Calculated properties

According to LDA (VWN), FeB in Pnma has a density of states within about 0.2 eV of the Fermi energy of 0.816 states/eV per atom, an electron spin polarization in an energy window around E$_F$ of -77.47 % and a largest on-site spin moment of 1.132 Bohr magnetons. As measured, it has an ordered moment of 1.1 μB (for Fe, 4 K, magnetisation).

At the HSE06 level, KLaHf$_2$O$_6$ in Pmm2 shows a theoretical band gap of 5.15 eV.

At the vdW-DF-cx level, Tl2Pb2FeO6 in I4/mmm (remark: doubtful: it includes the strain energy of another functional's geometry) shows an enthalpy of formation of -1.13 eV per atom.

According to PBEsol, AgAuS in Fddd (under biaxial strain of +2.4% in the (001) plane) has an elastic strain energy of 2.594 meV/atom and a half-trace of the in-plane stress tensor (compression negative) of 1.008 GPa.

According to LDA, a two-dimensional crystal of WSeTe (remark: doubtful) has a work function φ of 4.83 eV.

According to MACE-MPA-0 (machine-learned potential), Mg$_4$As$_2$Te in P4/mmm has an enthalpy of formation of -0.38 eV per atom.

At the PBEsol level, YAuS$_2$O$_8$ in Amm2 (P = 10 GPa) shows a theoretical band gap of 1.48 eV.

According to AM05, SrMnNO$_2$ in P4/mmm has a V/N of 11.0 Å³/atom.

At the r2SCAN level, V$_2$AlC MAX phase in P6$_3$/mmc (remark: doubtful: it includes the strain energy of another functional's geometry) shows an enthalpy of formation of -0.60 eV per atom. As measured, it has a formation enthalpy of -188 kJ/mol (give or take 0.037, at 298 K, from a reaction's equilibrium temperature).

At the PET-OMat-S (machine-learned potential) level, CrMnNi$_2$As$_2$ in P$\bar{6}$2m (under biaxial strain of +1% in the (0001) plane) shows a V/N of 13.4 Å³/atom.

At the PBEsol level, ScN in P6$_3$mc (in the unit cell of GaN) (remark: doubtful; without LO-TO splitting) shows a highest phonon wavenumber at q = 0 (without LO–TO splitting) of 725 cm^-1. Experimentally, ScN (Fm-3m) has a highest zone-centre phonon of 340.7 cm⁻¹ (film, spectroscopic ellipsometry).

According to Tersoff (force field), Ge$_3$Si in R3m (under biaxial strain of -3% in the (10$\bar{1}$0) plane) has an elastic strain energy of 23.47 meV/atom and a half-trace of the in-plane stress tensor (compression negative) of -5.967 GPa.

At the rev-vdW-DF2 level, KBiO2 in R-3m shows a theoretical smallest valence-to-conduction band gap at the same k-point of 1.706 eV.

According to r2SCAN, calcite-type LuBO$_3$ (under biaxial strain of +2% in the (0001) plane) (remark: doubtful) has an elastic strain energy of 7.329 meV/atom.

According to WC, PbGeBr$_4$ in C2/m (remark: doubtful) has a theoretical band gap of 2.14 eV.

According to rSCAN, ScBN2 in P3m1 has a hole effective mass (harmonic mean over directions) of 0.659 m_0.